Computed values

Q: What does PBE give for Ga substituting for Si in FeB-type TiSi (1 out of 16)?
A: The DOS near EF (about ±0.4 eV) is 0.413 states/eV per atom.

Q: What does PBEsol give for ordered Si₀.₅Ge₀.₅C in P31m (remark: doubtful)?
A: The static k value is 11.

Task: estimate the PBEsol+D3 result for In3Se2S in Cm.
Answer: heat of formation -0.6 eV/atom

Task: estimate the PET-OMat-S (machine-learned potential) result for the (001) surface plane of monoclinic NbAlO₄ (6.2 Å thick).
Answer: surface energy σ 0.7 J/m^2

Q: What does LDA give for Cd substituting for Al (next to 2 As and 2 P) in ordered Al₀.₅In₀.₂₅Ga₀.₂₅P₀.₇₅As₀.₂₅ in Cm (1 out of 12)?
A: The computed width of the largest electronic gap close to EF is 0.843 eV and the computed HOMO-LUMO energy gap ΔEHL is 0.000 eV.

Q: What does SevenNet-l3i5+D3(BJ) (machine-learned potential) give for a 2D form of ordered Zn₀.₂₅Cd₀.₇₅Se in I4̄2m (5 layers thick)?
A: The cleaving energy is 0.5 J/m^2.

Task: estimate the PBEsol result for Au substituting for Ni in Co3NiSi4 in R3 (1 in 4).
Answer: DOS near EF (about ±0.4 eV) 0.367 states/eV per atom

Q: What does SevenNet-l3i5 (machine-learned potential) give for the (001) surface plane of trirutile-type Ta₂MgO₆ (18.4 Å thick)?
A: The surface energy σ is 1.9 J/m^2.

Task: estimate the PW91 result for the (100) surface plane of Be₂CaGe₂ in P4/nmm (4.0 Å thick).
Answer: computed E_gap 0.0 eV

Q: What does HSE03 give for the (112̄0) surface plane of HfSiC₂ in P3m1 (5.0 Å thick)?
A: The work function Φ is 3.7 eV.

Q: What does HSEsol give for a 2D form of Sb₂Se₂Te in R3̄m (2 layers thick)?
A: The computed E_gap is 0.7 eV.

Task: estimate the PBE0@PBE result for the (112̄0) surface plane of ordered Cd₀.₅Zn₀.₅S₀.₅Se₀.₅ in P3m1 (8.2 Å thick).
Answer: electron affinity χ 3.5 eV

Q: What does PBE give for the (110) surface plane of CsCl-type AuCs (9.3 Å thick)?
A: The ionisation energy is 3.9 eV.
As measured, AuCs (Pm-3m) has an ionisation energy of 4 eV (photoemission threshold).

Task: estimate the HSE06 result for the (110) surface plane of cubic ZnSe (7.9 Å thick).
Answer: ionisation energy 6.3 eV
Experimentally, it has an ionisation energy of 6.82 eV ((110) face).

Task: estimate the PBEsol result for the (010) surface plane of ordered Hf₀.₅Ti₀.₅Si₂ in Amm2 (3.6 Å thick).
Answer: mean nearest-neighbour distance 2.448 Å, slab thickness between the outermost nuclei 2.818 Å and minimum interatomic distance 2.365 Å

Q: What does PBE give for BC₂N in Pmm2?
A: The computed width of the largest electronic gap close to EF is 1.679 eV and the computed HOMO-LUMO energy gap ΔEHL is 1.679 eV.
In experiments on BC2N (phase not stated), the band gap is 2.0 eV.

Task: estimate the PBEsol result for Ti₅Ta₃Si₈ in Pmm2 (remark: doubtful: it includes the strain energy of another functional's geometry).
Answer: heat of formation -0.5 eV/atom

Q: What does HSE06@PBE give for the (101̄0) surface plane of wurtzite ZnO (8.4 Å thick)?
A: The computed E_gap is 2.7 eV.
When bulk ZnO (wurtzite, P63mc) is measured, the band gap is 3.2 eV.

Task: estimate the PBEsol result for L12 Cu₃Au in Pm3̄m.
Answer: lattice parameter a 3.711 Å, crystal density 12.60 g cm⁻³, mean nearest-neighbour distance 2.624 Å and minimum interatomic distance 2.624 Å
In the lab, it shows a = 3.747 Å (L1_2).

Task: estimate the PBE result for the neutral Nb vacancy in MoNb₂TiSi₈ in C222 (24-atom simulation cell).
Answer: DOS near EF (about ±0.4 eV) 0.349 states/eV per atom

Task: estimate the rev-vdW-DF2 result for Nb substituting for Sn in Sn₂GeSe₆ in P3̄m1 (1 out of 8).
Answer: substitution energy E_sub -1.1 eV

Q: What does PBE give for the (001) surface of theta-Al2O3 in C2/m (16.5 Å film)?
A: The ionisation energy is 6.6 eV.

Q: What does r2SCAN give for WTaS₄ in P6̄m2?
A: The DOS near EF (about ±0.4 eV) is 0.325 states/eV per atom.

Q: What does r2SCAN give for the (010) surface plane of MoHfAs₄ in Cm (5.0 Å thick)?
A: The work function Φ is 4.2 eV.

Task: estimate the r2SCAN result for the neutral O vacancy (next to 2 Ge) in GeSiN₂O in Cm (30-atom simulation cell, with respect to the elemental phases) (remark: doubtful: it includes the strain energy of another functional's geometry).
Answer: defect formation enthalpy ΔHf 3.2 eV

Task: estimate the PBEsol result for Li2CuAgGa4S8 in Amm2.
Answer: volume per atom 20 A^3/atom

Q: What does LDA give for the (010) surface plane of Ti₇Hf₂ in Amm2 (6.8 Å thick)?
A: The mean nearest-neighbour distance is 2.673 Å, the slab thickness between the outermost nuclei is 4.525 Å and the minimum interatomic distance is 2.551 Å.

Q: What does r2SCAN give for the (100) surface plane of Ni₂CoSi₆ in Immm (5.7 Å thick) (remark: doubtful: it includes the strain energy of another functional's geometry)?
A: The surface energy σ is 1.7 J/m^2.

Q: What does PBEsol give for Cu substituting for Zn in CdZnTi2O6 in R3 (1 in 4)?
A: The computed width of the largest electronic gap close to EF is 2.039 eV and the computed HOMO-LUMO energy gap ΔEHL is 0.000 eV.

Task: estimate the PBE+D3(BJ) result for CuSnO2 in P4mm (remark: doubtful).
Answer: unit cell dimension c 4.050 Å

Q: What does r2SCAN give for the (110) surface plane of β-Sn (10.5 Å thick)?
A: The work function Φ is 4.3 eV.
Experiment gives Sn (I41/amd) a work function of 4.3 eV (clean surface).

Task: estimate the PBE result for the (110) surface plane of InAu in P4/mmm (5.3 Å thick).
Answer: work function Φ 4.3 eV